PdAuZn6 intermetallic (C2/m) by DFT (r2SCAN) => electrons per atom (filled shells, Pd 4d) 9.6, band centre from the Fermi level (filled shells, Pd 4d) -3.22 eV, electrons per atom (filled shells, Au 5d) 9.8, band centre from the Fermi level (filled shells, Au 5d) -5.29 eV, electrons per atom (filled shells, Zn 3d) 10, band centre from the Fermi level (filled shells, Zn 3d) -7.76 eV
Ag3O2(CO3)2 (P21/c) by DFT (r2SCAN) => energy above hull 55 meV/atom, cohesive energy 4.28 eV/atom, density 4.57 g/cm³
C7H5Cl2O2Re (P2_1/m) by r²SCAN+rVV10 => volume 12.5 Å³ per atom [experiment: volume = 13.45 Å³/atom (293 K, diffraction)]
Fe10O11 (P-1) by r²SCAN+U shifted to the HSE06 gap => calculated onset above band gap 0.02 eV, onset of direct absorption at 10 per μm 1.63 eV, direct absorption at 589 nm 3.9 per μm, efficiency of an ideal solar cell 0.5 μm thick by direct absorption 28.2 %
VOI (Pmmn) by r²SCAN+U+rVV10 => electron mass (along b) 1.6 m_e, electron mass (along a) 2.4 m_e
MgPdZnGa2 (P21/m) by DFT (r2SCAN) => volume 16.8 Å³ per atom
KLiS2O7 (P-1) by DFT (r2SCAN) => calculated band gap 6.51 eV
Cu3MoO5(SO4) (Pnma) by DFT (r2SCAN) => volume 12.1 Å³ per atom
strontium scandium rhodium antimonide (Sr2ScRh4Sb3) (P-4m2) by DFT (r2SCAN) => colour CIELAB (L*) 72, colour CIELAB (a*) 2, colour CIELAB (b*) -1, colour CIELAB (C*) 2
La3Sc4Ga4 intermetallic (Immm) by DFT (r2SCAN) => elastic constant (C11) 103 GPa, elastic constant (C12) 50.7 GPa, elastic constant (C13) 30.3 GPa, elastic constant (C22) 66.3 GPa, elastic constant (C23) 38.8 GPa, elastic constant (C33) 129 GPa
Pt8In2Sb (P4/mmm) by DFT (r2SCAN) => electrons per atom (filled shells, Pt 5d) 9.0, band centre from the Fermi level (filled shells, Pt 5d) -3.12 eV, electrons per atom (filled shells, In 5s) 1.1, band centre from the Fermi level (filled shells, In 5s) -6.56 eV, electrons per atom (filled shells, In 5p) 2.1, band centre from the Fermi level (filled shells, In 5p) -4.69 eV
silver gallium sulfide (Ag2GaS3) (Imm2) by DFT (r2SCAN) => mean Bader basin volume (Ag) 21.1 Å³, mean Bader basin volume (Ga) 12.6 Å³, mean Bader basin volume (S) 25.5 Å³
lanthanum magnesium silicide (LaMgSi2) (I4_1/amd) by DFT (r2SCAN) => colour CIELAB (L*) 77, colour CIELAB (a*) 0.00, colour CIELAB (b*) 0.00, colour CIELAB (C*) 0.00
Sc6HfZr5 (C2/m) by DFT (r2SCAN) => colour CIELAB (L*) 77, colour CIELAB (a*) 4, colour CIELAB (b*) 2, colour CIELAB (C*) 5
Na2Ce3Br8 (P1) by r²SCAN+U => electron density of states mass 13 m_e, effective density of conduction states at 300 K 1.2e+21 per cm³, distance to the next conduction band of its spin 0.05 eV, distance to the conduction bottom of the other spin 0.14 eV, hole mass 2.3 m_e, hole density of states mass 5.2 m_e
strontium aluminum tin hydride (SrAlSnH) (P3m1) by DFT (r2SCAN) => elastic constant (C11) 118 GPa, elastic constant (C12) 31.4 GPa, elastic constant (C13) 17.9 GPa, elastic constant (C33) 58.8 GPa, elastic constant (C44) 31.5 GPa, elastic constant (C14) -11.3 GPa